| formula | symmetry | case | expt. | functional | remark | result |
|---|---|---|---|---|---|---|
| CaAgMg28Cr2O32 | Fmm2 | - | - | DFT-HSE06 | - | formation energy -2.64 eV per atom |
| Nb3GaC2 | P63/mmc | (10-10) surface | - | DFT-r2SCAN | - | adsorption energy of F by r2SCAN -1.822 eV |
| C3A (Ca3Al2O6) | #139 | - | Ca3Al2O6 (Pm-3m): volume 13.43 Å³/atom (diffraction) | DFT-r2SCAN | - | volume 11.5 Å³ per atom |
| NTi4 | #53 | - | - | DFT-r2SCAN | - | calculated band gap 0.00 eV |
| Cu2S3SiTeZn | #8 | - | - | DFT-HSE06 | - | calculated least direct gap 1.93 eV; calculated band gap with spin-orbit coupling 1.87 eV |
| Fe4Mn | #69 | (013) surface plane | - | DFT-r2SCAN | - | work function 3.83 eV |
| Cu2CdGeTeS3 | Cm | P on S's site | - | r2SCAN, against HSE06's band edges | - | defect's deepest level, from the nearer band edge 0.11 eV; dopant acceptor level above the valence-band top 0.11 eV |
| La5Sn2Tc | #72 | NSP calculation | - | r2SCAN+rVV10 | - | density 6.89 g/cm³; cohesive energy 4.91 eV/atom; states at Fermi level 0.507 per eV per atom |
| ordered Hf0.875Ti0.125O2 | #225 | compare: mixture | - | LDA against the same mixture relaxed again | - | energy in LDA above the mixture of its competing phases 96 meV per atom |
| SbSn4Sr3 | #140 | - | - | r2SCAN+rVV10 | - | density 5.66 g/cm³; energy above competing phases 1 meV/atom; cohesive energy 3.58 eV/atom; states at Fermi level 0.53 per eV per atom |
| AgSbSe | #62 | - | - | DFT-r2SCAN | - | density 5.78 g/cm³; energy above competing phases 29 meV/atom; cohesive energy 2.78 eV/atom |
| Ca2P2Sr | #164 | - | - | DFT-HSE06 | - | calculated least direct gap 2.74 eV; calculated band gap with spin-orbit coupling 2.33 eV; density 2.66 g/cm³; energy above competing phases -37 meV/atom |
| palladium(IV) oxide (PdO2) | #164 | - | - | DFT-r2SCAN | - | formation energy -0.43 eV per atom |
| Fe2MgO24P6SnTi2 | #146 | - | - | r2SCAN+U | - | bulk modulus 122 GPa |
| In2MgPr3 | #164 | interstitial H atom (H_i) | - | DFT-r2SCAN | 4f moments left out | binding energy of one added H atom 0.35 eV; volume that one added H atom takes up -0.5 Å³; change of the cell's net moment with one H atom added 0.00 μB |
| ordered HgTe0.5S0.5 | #8 | - | - | r2SCAN+rVV10 | - | net magnetic moment 0.00 μB per atom |
| PPbRbS4 | #19 | - | - | DFT-r2SCAN | - | calculated band gap 2.77 eV |
| Zn3BeS4 | I-42m | (102) surface | - | RPBE | - | adsorption energy of H by RPBE 1.79 eV |
| Ag2BaGeS4 | #121 | gap: HSE06, wavelength: 589, thickness: 500 | - | r2SCAN with independent particles and HSE06's gap, at 589 nm | - | refractive index at 589 nm, if that lies below the direct gap 2.54; birefringence at 589 nm, if that lies below the direct gap 0.205 |
| Bi5InZn2 | #8 | - | - | r2SCAN+rVV10 | - | net magnetic moment 0.00 μB per atom |
| Co2Si2Y | #139 | - | - | DFT-r2SCAN | - | volume 14.4 Å³ per atom |
| Co5Fe4 | #139 | - | - | r2SCAN+rVV10 | - | bulk modulus 208 GPa |
| Sc3Ga2Ge3 | I4cm | - | - | DFT-r2SCAN | - | bulk modulus 86 GPa |
| Si4V3Zr2 | #62 | (130) surface plane | - | DFT-r2SCAN | - | work function 3.99 eV |
| anatase TiO2 | I41/amd | interstitial Na | - | a hydrogen-like model (on r2SCAN's band mass) | a hydrogen-like estimate | defect's donor level, below the conduction-band bottom 0.00 eV; defect's deepest level, from the nearer band edge 0.00 eV |
| Al5La9S21 | #146 | - | - | DFT-HSE06 | - | net magnetic moment 0.00 μB per atom |
| DyGeIr | #62 | (101) surface plane | - | RPBE | - | adsorption energy of C by RPBE 2.37 eV |
| CaO4Zn3 | #221 | - | - | DFT-r2SCAN | - | net magnetic moment 0.00 μB per atom |
| Ba2MgAs2 | Ibam | - | - | DFT-r2SCAN | - | volume 32.1 Å³ per atom |
| calcio-olivine (calcium orthosilicate) | - | - | - | DFT-r2SCAN | - | elongation of the equilibrium shape 1.068; flatness of the equilibrium shape 1.07; share of the equilibrium shape on its main form of face 27 %; mean surface energy of the equilibrium shape 1.17 J/m²; formation energy of a 5 nm particle -3.201 eV per atom; sphericity of the equilibrium shape 0.95 |
| Bi2OS2 | #129 | interstitial Ag atom (Ag_i) | - | a hydrogen-like model (on r2SCAN+rVV10's band mass) | a hydrogen-like estimate | defect's donor level, below the conduction-band bottom 0.00 eV; defect's deepest level, from the nearer band edge 0.00 eV |
| BiSb3Te3 | #166 | - | - | r2SCAN+D4 | - | bulk modulus 31 GPa |